Calculations on Ir substituting for Se in β-InSe [P63/mmc] (1 in 16) with rVV10 yield a calculated largest energy gap near the Fermi level of 0.216 eV and a calculated energy gap between occupied and unoccupied states of 0.000 eV. When undoped InSe (P63/mmc) is measured, the band gap is 1.34 eV (12 K, photoluminescence).

With PBEsol, we obtain for a sheet of ZrBrCl a calculated largest energy gap near the Fermi level of 0.944 eV and a calculated energy gap between occupied and unoccupied states of 0.944 eV.

With HSE06, we obtain for SrScPO [Pmc21] a calculated largest energy gap near the Fermi level of 2.221 eV and a calculated energy gap between occupied and unoccupied states of 2.221 eV.

With PBEsol+D3(BJ), we obtain for RbAuZnS2 [Cmme] a calculated largest energy gap near the Fermi level of 1.711 eV and a calculated energy gap between occupied and unoccupied states of 1.711 eV.

With PBE0, we obtain for tellurium incorporated on the magnesium sublattice in gamma-magnesium orthogermanate (1 in 16) (remark: doubtful) a calculated largest energy gap near the Fermi level of 2.570 eV. Experiment gives Mg2GeO4 (spinel, Fd-3m) an optical gap of 5.1 eV (film, spectroscopic ellipsometry).

Calculations on the neutral platinum self-interstitial in Sr3NiPtO6 [R-3c] (44-atom cell) with PBE0-1/3 yield a calculated largest energy gap near the Fermi level of 4.317 eV, a calculated energy gap between occupied and unoccupied states of 4.317 eV, a total spin magnetic moment of the cell of 8 μ_B and a maximum spin magnetic moment on a single atom of 1.774 μ_B.

With r²SCAN+D3(BJ), we obtain for bismuth incorporated on the sulfur sublattice in α-mercury(II) sulfide (1 in 12) a calculated largest energy gap near the Fermi level of 0.357 eV and a calculated energy gap between occupied and unoccupied states of 0.356 eV. Experimentally, undoped HgS (hexagonal, P3121) has a band gap of 2.0 eV (300 K).

With DD-r²SCANH, we obtain for LiLa2FeO6 [R-3] (remark: not the ground state) a calculated largest energy gap near the Fermi level of 2.497 eV, a calculated energy gap between occupied and unoccupied states of 2.497 eV and a maximum spin magnetic moment on a single atom of 2.667 μ_B.

Calculations on tin incorporated on the antimony sublattice (site 3 of 3) in Ga4AlAs2Sb3 [Cm] (1 in 9) with HSE06 yield a calculated largest energy gap near the Fermi level of 0.587 eV and a calculated energy gap between occupied and unoccupied states of 0.000 eV.

Calculations on vanadium incorporated on the titanium sublattice in Ba2ZrTiO6 [Fm-3m] (1 in 4) with HSE06 (remark: doubtful) yield a calculated largest energy gap near the Fermi level of 2.066 eV. Experiment gives undoped Ba2ZrTiO6 (alloy, Pm-3m) a band gap of 3.3 eV (diffuse reflectance).

Calculations on In7GaSe5S3 [P3m1] with evGW@r²SCAN yield a calculated largest energy gap near the Fermi level of 1.505 eV and a calculated energy gap between occupied and unoccupied states of 1.505 eV.

Calculations on a neutral chlorine vacancy in Ba3InSe4Cl [I4/mcm] (36-atom cell) with r²SCAN (remark: doubtful: the cell's symmetry or starting geometry may have kept it from a lower structure) yield a calculated largest energy gap near the Fermi level of 2.534 eV and a calculated energy gap between occupied and unoccupied states of 0.000 eV.

Calculations on HfFe4Ge6 [I-42m] with HSE06 yield a calculated largest energy gap near the Fermi level of 0.754 eV and a calculated energy gap between occupied and unoccupied states of 0.754 eV.

Calculations on a neutral oxygen vacancy in PbB2ZrO6 [R-3] (30-atom cell) with HISS yield a calculated largest energy gap near the Fermi level of 3.484 eV and a calculated energy gap between occupied and unoccupied states of 3.484 eV.

Calculations on indium incorporated on the strontium sublattice in tetragonal strontium titanium oxide (1 in 8) with HSE06 (remark: doubtful: the moment doesn't fit the electron count, so bands are partly filled on this k-mesh) yield a calculated largest energy gap near the Fermi level of 3.538 eV, a calculated energy gap between occupied and unoccupied states of 0.000 eV, a total spin magnetic moment of the cell of 0.501 μ_B and a maximum spin magnetic moment on a single atom of 0.055 μ_B. In experiments on undoped SrTiO3 (perovskite, I4/mcm), the band gap is 3.22 eV (single crystal, 8 K, photoluminescence).

With PBEsol, we obtain for a neutral barium antisite on the strontium site in BaSrTe2 [R3m] (28-atom cell) a calculated largest energy gap near the Fermi level of 1.550 eV and a calculated energy gap between occupied and unoccupied states of 1.550 eV.